First-principles data

At the r²SCAN+D3(BJ) level, ordered TiMoS2.5Te1.5 [No. 156] shows a formation energy per atom of -0.92 eV/atom.
According to r²SCAN, RhAg2Ga [P4/mmm] has a N(E) within ~0.2 eV of EF of 0.218 states/eV per atom, a mean Fermi speed of 6.666 10⁵ m/s, a Drude ħω_p (rms average over x, y and z) of 4.488 eV, a ħω_p,ab of 5.057 eV, a bare c-axis plasma frequency ωp,c of 3.044 eV and a mean ρ0 × λ over crystal directions of 19.85 10⁻¹⁶ Ω m².
According to optB88-vdW, Y2Rh3Si [No. 166] has a formation energy per atom of -0.95 eV/atom.
At the HSE level, Pt5IrGe2Si [No. 38] shows a formation energy per atom of -0.55 eV/atom.
At the SOGGA11 level, LaSi3Ge2 [No. 44] shows an average volume per atom of 20.1 A^3/atom.
According to GGA-PBEsol, Sc4Pd4Ag3Au [No. 44] has an average volume per atom of 17.1 A^3/atom.
At the BLYP level, RbNaCaH4 [No. 107] shows a harmonic mean of the directional hole effective masses of 2.128 m_e.
According to r²SCAN+D3(BJ)-ATM, C49-TiSi2 has an average volume per atom of 14.0 A^3/atom. Experimentally, TiSi2 (Fddd) has a volume of 14.14 Å³/atom (diffraction).
At the r²SCAN level, rhombohedral V2O3 (under biaxial strain of -1% in the (11-20) plane) (remark: doubtful; without LO-TO splitting) shows an ω_max(Γ) of 574 cm⁻¹.
At the HSE level, Mo4Ir3Pt [No. 35] shows an average volume per atom of 14.6 A^3/atom.
At the GGA-PBEsol level, B4NAs2Sb [No. 121] (at p = 0.5 GPa) shows a computed band gap Eg of 1.01 eV.
According to GGA-PBEsol, ordered KAuI0.5Cl1.5 [No. 8] has an εs of 4.6.
At the r²SCAN level, NbTaV [No. 74] ([100], [001] shear strain component = +3%) (remark: without LO-TO splitting) shows an ω_max(Γ) of 330 cm⁻¹.
At the HSE level, SrCF [C2/m] shows a computed Eg^dir of 5.217 eV.
At the rev-vdW-DF2 level, Rh2CuGa [No. 225] shows a formation energy per atom of -0.32 eV/atom.
According to r²SCAN, BaPtWO6 [P312] has an εs of 14.3.